Simulation summary

- CdF2 in No. 136: GGA-PBEsol lattice constant a 5.120 Å, lattice constant c 3.516 Å, density 5.419 g/cm³, mean distance to the nearest neighbour 2.223 Å, shortest distance from Cd to its first shell of neighbours 2.223 Å, longest distance from Cd to its first shell of neighbours 2.246 Å; vs measured: CdF2 (Fm-3m): density 6.33 g/cm³ (298 K)
- ZnHgSSe in P3m1, at 1.5 GPa: r²SCAN lattice constant a 4.052 Å, lattice constant c 6.697 Å, density 6.575 g/cm³, mean distance to the nearest neighbour 2.405 Å
- CaCl2-type CaBr2, +2.4% equibiaxial strain in (100): GGA-PBEsol lattice constant a 6.320 Å, lattice constant b 7.015 Å, lattice constant c 4.408 Å, density 3.397 g/cm³, mean distance to the nearest neighbour 2.893 Å, shortest distance from Ca to its first shell of neighbours 2.893 Å; vs measured: CaBr2 (Pnnm): a = 6.584, b = 6.871, c = 4.342 Å (diffraction, on the paper's own axes); unstrained CaBr2 (orthorhombic, Pnnm): density 3.353 g/cm³ (298 K)
- VPt2Si3 in Pmc21: r²SCAN lattice constant a 3.474 Å, lattice constant b 9.094 Å, lattice constant c 5.427 Å, density 10.17 g/cm³, mean distance to the nearest neighbour 2.430 Å